Calculated properties

Crystal  Space group  measured  Functional  Largest atom-resolved magnetic moment [μB]  Magnetisation μ_0M [T]  min(E_non-FM) − E_FM [meV per magnetic atom]
NaOsO₃  R-3  NaOsO3 (Pnma): ordered moment 1 μB (for Os, by neutrons and x-rays)  DFT-HSE06  1.34  0.00  -166.5